Calculated properties

DFT (PBEsol) gives a neutral N vacancy in ordered Na0.5Li0.5Ba3N (space group P-6m2, No. 187) (30-atom simulation cell, with respect to the elemental phases) (remark: doubtful) an energy of formation of 2.0 eV.

r²SCAN+rVV10 gives MoSeTe (space group P63mc) (remark: doubtful: it includes the strain energy of another functional's geometry) an E_form of -0.5 eV per atom.

PBE+D3(BJ) predicts that an ultrathin sheet of ordered Bi2Se1.5Te1.5 (space group P2/m, No. 10) (2-layer) has a CBM depth below vacuum of 4.7 eV.

DFT (PBE) gives zinc-blende gallium phosphide (space group F-43m, No. 216) a volume of 21 Å³/atom. Measurements on GaP (F-43m) find a volume of 20.24 Å³/atom (diffraction).

DFT (PBE) predicts that the (010) surface of Ta2WMoSi8 (space group Cmm2) (4.0 Å film) has a mean nearest-neighbour (NN) spacing of 2.512 Å, a geometric slab thickness excluding atomic radii of 2.504 Å and a minimum interatomic distance of 2.467 Å.

rev-vdW-DF2 predicts that the Cd2ZnS2Se (100) surface (space group I-4m2, No. 119) (8.1 Å thin film) has a calculated band gap of 1.5 eV.

HSE06@PBE predicts that YAlO3 (space group R32) has a calculated band gap of 6.0 eV.

SevenNet-l3i5 (machine-learned potential) gives the rubidium hexafluorostannate (11-20) surface (space group P-3m1, No. 164) (9.3 Å thin film) a specific surface energy of 0.3 J/m2.

DFT (PBE) gives the (10-10) surface of ZrMoP (space group P-62m) (6.0 Å film) (remark: doubtful) a DOS near EF (about ±0.2 eV) of 0.618 states/eV per atom.

DFT (PBEsol) predicts that FePt (space group R-3m) has a lattice parameter along the a axis of 2.690 Å, a lattice parameter c of 12.95 Å, a volumetric mass density of 15.40 g/cm³, a mean nearest-neighbour (NN) spacing of 2.659 Å and a minimum interatomic distance of 2.659 Å. Experiment gives FePt (P4/mmm) a density of 15.5 g/cm³ (equiatomic permanent-magnet alloy).

r2SCAN meta-GGA predicts that the (001) facet of FePdSi2 (iron palladium silicide) (space group P2_1, No. 4) (4.7 Å thin film) (remark: doubtful) has a CBM depth below vacuum of 4.6 eV.

r2SCAN meta-GGA gives the (11-20) surface of LaNi2Si (space group R-3m) (6.0 Å film) a mean nearest-neighbour (NN) spacing of 2.432 Å, a geometric slab thickness excluding atomic radii of 4.261 Å and a minimum interatomic distance of 2.269 Å.

HSE06 hybrid DFT predicts that an ultrathin sheet of platinum disulfide (space group P-3m1, No. 164) (1-layer-thick film) has a VBM depth below vacuum of 7.0 eV.

DFT (PBEsol) predicts that AlCu intermetallic (space group R-3m, No. 166) has a DOS near EF (about ±0.4 eV) of 0.327 states/eV per atom.

MACE-MPA-0 (machine-learned potential) gives GaAl4As3Sb2 (space group R3m) an incompressibility of 62 GPa.

SevenNet-0 (machine-learned potential) predicts that the fcc silver (111) surface (14.0 Å thin film) has a specific surface energy of 0.7 J/m2. In experiments on Ag (Fm-3m), the mean surface energy is 1.14 J/m² (crystal-vapor).

r²SCAN+rVV10 predicts that an ultrathin sheet of ordered W0.5Mo0.5Se2 (space group Pmma, No. 51) (1-layer-thick film) has a calculated minimum direct energy gap of 1.651 eV. When bulk W0.5Mo0.5Se2 (alloy, P63/mmc) is measured, the smallest direct gap is 1.6 eV (80 K, reflectance).

RPBE gives B incorporated on the Si sublattice (site 2 of 2) in ordered Ge0.5Si2.5N4 (space group I-4, No. 82) (substituted fraction x = 1/10) (remark: doubtful: it includes the strain energy of another functional's geometry) a substitution energy E_sub of 2.4 eV.

DFT (PBEsol) predicts that a (111) slab of Zr3Cd intermetallic (roughly 8 angstroms thick) has a WF of 4.1 eV.

MACE-MPA-0 (machine-learned potential) gives ordered In0.75Ga0.25Sb0.25P0.75 (space group Amm2, No. 38) an E_form of -0.2 eV per atom.

PBEsol+SOC gives S incorporated on the N sublattice (site 3 of 5) in Nb3MoCrN5 (niobium molybdenum chromium nitride) (space group P3m1, No. 156) (20% S-doped) a DOS near EF (about ±0.4 eV) of 0.560 states/eV per atom.

r2SCAN meta-GGA gives a neutral Mg vacancy in dolomite CaMgC2O6 (space group R-3, No. 148) (40-site supercell) a total spin moment per cell of 2 μ_B and a largest atomic spin magnetic moment of 0.155 μ_B.

DFT (PBE) predicts that Mg8SiGe3 (space group Pm-3m) has a volumetric mass density of 2.791 g/cm³, a mean nearest-neighbour (NN) spacing of 2.766 Å, a lattice parameter along the a axis of 6.399 Å, an average distance from Si to its 8 nearest neighbors of 2.764 Å and an average distance from Ge to its 8 nearest neighbors of 2.773 Å.

DFT (PBEsol) gives the (001) surface of ε-FeSi (space group P213) (4.4 Å film) (remark: doubtful) a WF of 4.6 eV.

DFT (PBE) predicts that a neutral S vacancy (site 2 of 3) in a sheet of As4S3Se3 (30-atom cell) has a thickness d from the bottommost to the topmost atom of 6.072 Å, an average outward displacement of the defect's nearest neighbors of -0.086 Å and a displacement d_max of the most displaced host atom of 0.442 Å.

DFT-LDA predicts that the (10-10) surface of hcp Ru (space group P63/mmc) (4.6 Å film) has a mean nearest-neighbour (NN) spacing of 2.550 Å, a geometric slab thickness excluding atomic radii of 2.805 Å and a minimum interatomic distance of 2.550 Å.

DFT (PBEsol) gives Cd incorporated on the Co sublattice in cobalt ditelluride (space group Pnnm, No. 58) (substituted fraction x = 1/8) a DOS near EF (about ±0.4 eV) of 0.680 states/eV per atom.

MACE-MPA-0 (machine-learned potential) predicts that IrCoGe2 (iridium cobalt germanide) (space group P2_1, No. 4) has an incompressibility of 123 GPa.

DFT (PBEsol) gives Zr8SiCN6 (space group C2/m, No. 12) a DOS near EF (about ±0.4 eV) of 0.323 states/eV per atom.

PBE0 predicts that As incorporated on the S sublattice (site 2 of 2) in ordered In0.75Ga0.25Se0.5S0.5 (space group P3m1, No. 156) (substituted fraction x = 1/8) has a calculated widest DOS gap near the Fermi level EF of 0.833 eV and a calculated energy gap between occupied and unoccupied states of 0.000 eV.

r2SCAN meta-GGA gives the (010) facet of Ta2NbC3 (tantalum niobium carbide) (space group Immm, No. 71) (6.7 Å thin film) a DOS near EF (about ±0.2 eV) of 0.354 states/eV per atom.

DFT (PBEsol) predicts that the (100) facet of CaZn2Ge2 (calcium zinc germanide) (space group P4/nmm, No. 129) (8.5 Å thin film) has a mean nearest-neighbour (NN) spacing of 2.617 Å, a geometric slab thickness excluding atomic radii of 6.623 Å and a minimum interatomic distance of 2.434 Å.